DFT results

Compound, Space group, System, Method, Result, lab value
CoNi3, "P4/nmm, #129", -, PET-OMat-S (machine-learned potential), GH 94.57 GPa; E_VRH 243.9 GPa; elastic stiffness constant C11 350.0 GPa; elastic stiffness constant C12 78.57 GPa; elastic stiffness constant C13 153.3 GPa; elastic stiffness constant C33 268.6 GPa, -
C14H12N2O4, P-1, -, r²SCAN+D3(BJ), a-axis lattice constant 3.762 angstrom; lattice constant b 8.804 angstrom; c 9.609 angstrom; crystal density 1.543 g cm⁻³; mean NN distance 1.133 angstrom, "a = 3.875, b = 8.906, c = 10.016 Å (on the paper's own axes)"
D8m Mo5Si3, -, "ε_[110] = -0.75%, uniaxial", r2SCAN, theoretical Eg 0.0 eV, "unstrained Mo5Si3 (I4/mcm): band gap = 0 eV (metallic, no gap)"
H8P2ClF, "F-43m, #216", -, WC, me* 0.72 m0, -